tetragonal ordered MgS<sub>0.5</sub>Se<sub>0.5</sub> in P4/mmm / MACE-MPA-0 (machine-learned potential) / volume: 19 Å³/atom
trigonal ordered Cd<sub>0.5</sub>Zn<sub>0.5</sub>Se in P3m1 / DFT-PBEsol / VRH shear modulus G: 19.64 GPa / isotropic Young's modulus in the Voigt–Reuss–Hill (VRH) scheme: 52.81 GPa / total-energy difference E − E_R3m: 3.01 meV/atom / Poisson's ratio ν<sub>H</sub> in the Hill approximation: 0.344 / v<sub>L</sub> (polycrystal): 3.870 km/s
trigonal MoTiN<sub>2</sub> in P3m1 / DFT-PBE / net magnetic moment μ: 0.1 μB per atom
perovskite ScGdO<sub>3</sub> / DFT-PBE / unit-cell parameter a: 5.783 Å / b-axis lattice constant: 8.024 Å / c-axis lattice parameter: 5.516 Å / crystal density: 6.492 g cm⁻³ / ⟨d<sub>NN</sub>⟩: 2.143 Å / shortest Sc–neighbor distance in the first coordination shell: 2.101 Å [expt.: a = 5.745, b = 7.929, c = 5.481 Å (diffraction, on the paper's own axes), density = 6.638 g/cm³ (perovskite, from unit-cell volume)]